Simulation summary

compound & space group & case & measured & functional & remark & result \\
\hline
PbZrO$_{3}$ & P4mm & - & - & LDA & doubtful: it includes the strain energy of another functional's geometry & heat of formation -2.77 eV per atom \\
Zr$_{4}$SiC & Imma & - & - & PBE & - & mean density of states in a window of roughly ±0.4 eV centred on E$_{F}$ 0.650 states/eV per atom \\
ScCd4 & I4/m & -3% uniaxial strain along [001] & - & AM05 & - & electronic DOS g(E$_{F}$) 0.574 states/eV per atom \\
M'-type YTaO$_{4}$ & - & +1% uniaxial strain along [001] & unstrained YTaO4 (P2/c): volume = 12.25 Å³/atom (diffraction) & PBEsol & - & V/N 12.2 Å³ per atom \\
trirutile MgTa$_{2}$O$_{6}$ & - & +0.8% uniaxial strain along [001] & MgTa2O6 (P42/mnm): optical gap = 4.28 eV (at an unstated temperature, from the absorption edge in transmission, on a single crystal) & HSE06@PBE & - & computed smallest direct gap 4.832 eV \\
Ga3PSb2 & P3m1 & - & - & PBE & - & V/N 26.8 Å³ per atom \\
Ba$_{2}$MnIn$_{2}$O$_{6}$ & I4/mmm & - & - & r2SCAN & - & largest atomic spin magnetic moment 3.980 μ_B \\
Zr3Si3N8 & R3 & +1.2% biaxial strain in the (0001) plane & - & PBEsol & - & relative change in the (0001) interplanar spacing -0.573 % \\